diamond cubic Si [Fd-3m] by LDA -> shear modulus (Hill average) 65.82 GPa, Young's modulus (Hill average) 160.9 GPa, elastic constant C11 163.9 GPa, elastic constant C12 63.09 GPa, elastic constant C44 78.69 GPa; vs expt.: shear modulus = 66.6 GPa (isotropic aggregate from single-crystal elastic constants), Young's modulus = 162 GPa, C11 = 165.7 GPa (single crystal, 298 K, adiabatic), C12 = 63.9 GPa (cubic, single crystal, 298 K), C44 = 80 GPa (single crystal, 300 K)
SrTiNi₂Bi₂ [R3m], +0.8% biaxial strain in the (0001) plane by MACE-MPA-0 (machine-learned potential) -> volume 23.5 Å³/atom
Ba2RuSnO6 [P4/mmm], +1% biaxial strain in the (001) plane by GGA-PBEsol -> strain normal to the (001) plane -0.621 %
LaTiO₂Te [P4/mmm] by SevenNet-0 (machine-learned potential) -> volume 18.7 Å³/atom
Ge2N2O [Cmc21], +1% biaxial strain in the (100) plane by PET-MAD-S 1.6 (machine-learned potential) -> volume 14.0 Å³/atom; vs expt.: unstrained Ge2N2O (Cmc21): volume = 13.68 Å³/atom (diffraction)
BaAl2 [Fd-3m] by GGA-PBEsol -> density of states within about 0.2 eV of the Fermi level 0.564 states/eV per atom, shear modulus (Hill average) 33.70 GPa, Young's modulus (Hill average) 81.51 GPa, elastic constant C11 90.48 GPa, elastic constant C12 24.91 GPa, elastic constant C44 34.32 GPa
AlSbO4 [P3121] by SevenNet-0 (machine-learned potential) -> energy of formation -1.93 eV/atom
hexagonal BN, at 1.5 GPa by rev-vdW-DF2 (remark: doubtful) -> hole mass (harmonic mean over directions) 0.914 m_e
Cr₂Ti₂C₃Si [P3m1] by LDA -> density of states within about 0.4 eV of the Fermi level 0.670 states/eV per atom, spin polarisation near the Fermi level 5.36 %, largest spin moment on one atom 0.401 μB
Hg2STe [P3m1], +1% biaxial strain in the (0001) plane by PET-MAD-S 1.6 (machine-learned potential) -> volume 31.1 Å³/atom
Sb₂Se [I4₁/amd] by PET-OMAD-S (machine-learned potential) (remark: without LO-TO splitting) -> top optical phonon 167 cm-1
In₃GaTe₂S₂ [P3m1] by r²SCAN -> hole mass (harmonic mean over directions) 0.342 m_e
SnSi3O8 [P2/m], -0.8% biaxial strain in the (001) plane by GGA-PBEsol -> lattice constant a 4.275 Å, lattice constant b 2.794 Å, lattice constant c 8.846 Å, density 5.201 g/cm³, mean distance to the nearest neighbour 1.811 Å, shortest distance from Si to its first shell of neighbours 1.788 Å
MgCdHgTe3 [P3m1] by r2SCAN+rVV10 -> lowest optical phonon at the zone centre (negative if imaginary) 20.78 cm⁻¹
Bi₂FeAlO₆ [R3], +1% biaxial strain in the (0001) plane by GGA-PBEsol (remark: not the ground state) -> strain normal to the (0001) plane -0.673 %
RuPtGeSi [P21] by GGA-PBEsol -> energy of formation -0.45 eV/atom
V₂MoO₈, isolated sheet, -0.5% uniaxial strain along a shortest lattice vector by r²SCAN -> hole mass (harmonic mean over directions) 5.883 m_e, energy relative to the unstrained cell 0.097 meV/atom, uniaxial stress, positive in tension -0.236 N/m
Hf₄ZrN₅ [R3̄m] by rev-vdW-DF2 -> theoretical band gap 0.00 eV
Sr₂ZnN₂ [I4/mmm] by GGA-PBEsol -> volume 18.5 Å³/atom; vs expt.: volume = 19.24 Å³/atom (diffraction)
HfNiGe2Si2 [C2], at 5 GPa by r²SCAN -> density of states within about 0.2 eV of the Fermi level 0.503 states/eV per atom
Zn2SSe [P-4m2] by HSE -> theoretical band gap 2.63 eV
In₂Sc₅N₇ [I4̄m2] by PW91 -> volume 15.1 Å³/atom
MgZnSSe [P3m1] by MACE-MPA-0 (machine-learned potential) -> energy of formation -1.06 eV/atom
MgZrO₃ [R3c] by r²SCAN -> energy of formation -3.39 eV/atom